Simulation summary

formula; symmetry; case; theory; mean atomic volume [Å³ per atom]; experiment
SnPbSTe; Pm; periodic 4/4 multilayer; MACE-MPA-0 (machine-learned potential); 32.2; -
Fe2NiB3; Cmcm; -; MACE-MPA-0 (machine-learned potential); 7.8; -
NiSn; P63/mmc; -; MACE-MPA-0 (machine-learned potential); 17.7; volume 18.18 Å³/atom (diffraction)
2H delafossite silver cobalt oxide; -; -; DFT-PBEsol; 10.7; -